At the r²SCAN+SOC level, NaCl-type YSe (+1.2% biaxial strain in the (001) plane) shows a volume of 24.4 Å³ per atom. When unstrained YSe (Fm-3m) is measured, the volume is 23.19 Å³/atom (diffraction).
According to r2SCAN, PtPdGeSi (P21/m) has a volume of 15.7 Å³ per atom.
At the PET-OMat-S (machine-learned potential) level, SnWO5 (Pm) (+2.25% biaxial strain in the (010) plane) shows a volume of 14.8 Å³ per atom.
At the r2SCAN level, BiVO4 (Cmmm) shows a volume of 12.8 Å³ per atom. When BiVO4 (Pbcn) is measured, the volume is 13.46 Å³/atom (diffraction).
At the LDA level, PbCdSeTe (R3m) shows a volume of 26.8 Å³ per atom.
At the r2SCAN level, CaPbSn2O6 (P4/mmm) shows a volume of 13.2 Å³ per atom.
At the Tersoff (force field) level, GeSi2 (P3m1) (-0.8% biaxial strain in the (11-20) plane) shows a volume of 20.6 Å³ per atom.
At the PBE level, CaPI (Fmmm) shows a volume of 31.2 Å³ per atom.
According to PET-OMat-S (machine-learned potential), Cu2TlS2 (I4/mmm) has a volume of 19.8 Å³ per atom. Experiment gives it a volume of 19.09 Å³/atom (diffraction).
At the r2SCAN level, Nb2CS (Pmc21) (at 4.5 GPa) shows a volume of 14.7 Å³ per atom.
According to MACE-MPA-0 (machine-learned potential), SrBaTi2O6 (P4/mmm) has a volume of 12.7 Å³ per atom.
According to SevenNet-0 (machine-learned potential), Hf3Zr2N5 (C2/m) (-0.8% uniaxial strain along [001]) has a volume of 11.9 Å³ per atom.
According to PET-OMat-S (machine-learned potential), ordered In0.5Al0.5N (P3m1) (+1% biaxial strain in the (11-20) plane) has a volume of 13.4 Å³ per atom.
According to PBE, LiInSn2As4 (I-4) (at 3 GPa) has a volume of 26.3 Å³ per atom.
According to PBE+D4, perovskite CsCdF3 has a volume of 18.8 Å³ per atom.
According to MACE-MPA-0 (machine-learned potential), CrMnPGe (Cm) (-3% uniaxial strain along [100]) (remark: doubtful: it relaxed to a cell whose proportions differ from the given one's by over 8%) has a volume of 12.7 Å³ per atom.